Simulation summary

AgBi (Cmcm), on the lattice of AgSn
functional: rSCAN
D(E) averaged from about 0.2 eV below to about 0.2 eV above E_F: 0.372 states/eV per atom
Fermi velocity averaged over the Fermi surface: 10.80 10⁵ m/s

Ni₂CuSn₄ (R3̄m, rhombohedral)
functional: DFT (PBEsol)
D(E) averaged from about 0.2 eV below to about 0.2 eV above E_F: 0.357 states/eV per atom

WPd3Cu2 (P4/mmm), +2% biaxial strain in the (001) plane
functional: HSE03
D(E) averaged from about 0.2 eV below to about 0.2 eV above E_F: 0.418 states/eV per atom

Ti₃Ga₇ (C2/m, monoclinic)
functional: SG4
D(E) averaged from about 0.2 eV below to about 0.2 eV above E_F: 0.446 states/eV per atom

V2IrNi2Si4 (P3m1), -1% uniaxial strain along [0001]
functional: DFT (r2SCAN)
D(E) averaged from about 0.2 eV below to about 0.2 eV above E_F: 0.412 states/eV per atom
spin polarization P close to the Fermi level: 10.91 %
maximum local spin moment: 0.949 μB

GeSiC (Ima2, orthorhombic), external pressure of 1.5 GPa
functional: BEEF-vdW
D(E) averaged from about 0.2 eV below to about 0.2 eV above E_F: 0.391 states/eV per atom

UPdAl (P6̄2m, hexagonal)
functional: DFT (PBEsol)
D(E) averaged from about 0.2 eV below to about 0.2 eV above E_F: 1.888 states/eV per atom
spin polarization P close to the Fermi level: 68.74 %
maximum local spin moment: 1.821 μB

manganese ditelluride (P6₃mc, hexagonal), lattice fixed to that of TiTe₂
functional: TPSS
D(E) averaged from about 0.2 eV below to about 0.2 eV above E_F: 0.513 states/eV per atom
spin polarization P close to the Fermi level: 50.11 %
maximum local spin moment: 3.263 μB
lab value: unstrained MnTe2 (cubic, Pa-3): ordered moment = 5 μB (for Mn, 4.2 K)

NpCuPO (P4/nmm), +0.8% uniaxial strain along [001]
functional: DFT (r2SCAN)
D(E) averaged from about 0.2 eV below to about 0.2 eV above E_F: 0.916 states/eV per atom
spin polarization P close to the Fermi level: 88.28 %
maximum local spin moment: 2.860 μB
energy difference ΔE with respect to the unstrained lattice: 0.427 meV/atom
uniaxial stress σ (positive in tension): 0.933 GPa

Ga2Al2N3P (R3m), +1% biaxial strain in the (0001) plane
functional: hybrid DFT (HSE06)
D(E) averaged from about 0.2 eV below to about 0.2 eV above E_F: 0.034 states/eV per atom

HgGaSe₂ (I4/mcm, tetragonal), external pressure of 8 GPa
functional: GAM
D(E) averaged from about 0.2 eV below to about 0.2 eV above E_F: 0.427 states/eV per atom

CoNi (Pmma), at 10 GPa
functional: DFT (PBEsol)
D(E) averaged from about 0.2 eV below to about 0.2 eV above E_F: 1.019 states/eV per atom
Fermi velocity averaged over the Fermi surface: 2.667 10⁵ m/s
spin polarization P close to the Fermi level: -71.70 %
maximum local spin moment: 1.655 μB
MCA energy (positive for easy-axis anisotropy): 0.006 meV/atom
magnetocrystalline anisotropy energy density (positive for an easy axis): 0.097 MJ/m³
lab value: Co0.5Ni0.5 (alloy, Fm-3m) at ambient pressure: magnetic anisotropy constant = -0.0108 MJ/m³ (293 K, K1; composition in %); CoNi (Fm-3m) at ambient pressure: ordered moment = 1.8 μB (for Co, neutron diffraction)

Nb₃Si₂ (P4/mbm, tetragonal), external pressure of 15 GPa
functional: DFT (r2SCAN)
remark: doubtful: the average over energy may be far from the value at the Fermi level itself, and can even change the other way
D(E) averaged from about 0.2 eV below to about 0.2 eV above E_F: 0.625 states/eV per atom

La₃SnN₂ (I4/mmm, tetragonal), external pressure of 3 GPa
functional: hybrid DFT (HSE06)
D(E) averaged from about 0.2 eV below to about 0.2 eV above E_F: 0.334 states/eV per atom

cesium cobalt trichloride (P6₃/mmc, hexagonal), +2.25% biaxial strain parallel to (0001)
functional: DFT-LDA
D(E) averaged from about 0.2 eV below to about 0.2 eV above E_F: 0.950 states/eV per atom
spin polarization P close to the Fermi level: -99.87 %
maximum local spin moment: 2.390 μB
lab value: unstrained CsCoCl3 (P63/mmc): ordered moment = 3.11 μB (single crystal, for Co, neutron diffraction)

AuCu2GeTe4 (I-42m), +3% biaxial strain in the (001) plane, other dimensions held
functional: DFT-LDA
D(E) averaged from about 0.2 eV below to about 0.2 eV above E_F: 0.533 states/eV per atom

RuCu₃Al₅ (I4̄m2, tetragonal), uniaxial [100] strain of +2.4%
functional: DFT (r2SCAN)
D(E) averaged from about 0.2 eV below to about 0.2 eV above E_F: 0.461 states/eV per atom
energy difference ΔE with respect to the unstrained lattice: 3.777 meV/atom
uniaxial stress σ (positive in tension): 3.470 GPa

rock-salt indium monoselenide, external pressure of 1.5 GPa
functional: DFT (PBEsol)
D(E) averaged from about 0.2 eV below to about 0.2 eV above E_F: 0.463 states/eV per atom
Fermi velocity averaged over the Fermi surface: 9.150 10⁵ m/s

MnCoIn (I4mm, tetragonal)
functional: DFT (r2SCAN)
D(E) averaged from about 0.2 eV below to about 0.2 eV above E_F: 0.244 states/eV per atom
Fermi velocity averaged over the Fermi surface: 7.684 10⁵ m/s
spin polarization P close to the Fermi level: 36.85 %
maximum local spin moment: 3.712 μB
orbital contribution to the magnetic moment of the most magnetic element: 0.015 μB

Zn5Se4Te (I4/mmm)
functional: WC
D(E) averaged from about 0.2 eV below to about 0.2 eV above E_F: 0.366 states/eV per atom

Mn₂Fe₃Ga₄ (P3̄m1, trigonal), external pressure of 12 GPa
functional: rVV10
D(E) averaged from about 0.2 eV below to about 0.2 eV above E_F: 0.909 states/eV per atom
spin polarization P close to the Fermi level: -48.16 %
maximum local spin moment: 2.357 μB

TiPdSi₂ (P4/mmm, tetragonal)
functional: r2SCAN+rVV10
D(E) averaged from about 0.2 eV below to about 0.2 eV above E_F: 0.447 states/eV per atom
Fermi velocity averaged over the Fermi surface: 4.616 10⁵ m/s

Zn₂GaSn (Pmma, orthorhombic)
functional: optB88-vdW
remark: doubtful
D(E) averaged from about 0.2 eV below to about 0.2 eV above E_F: 0.345 states/eV per atom

W₃Mo₅ (Imm2, orthorhombic)
functional: hybrid DFT (HSE06)
D(E) averaged from about 0.2 eV below to about 0.2 eV above E_F: 0.403 states/eV per atom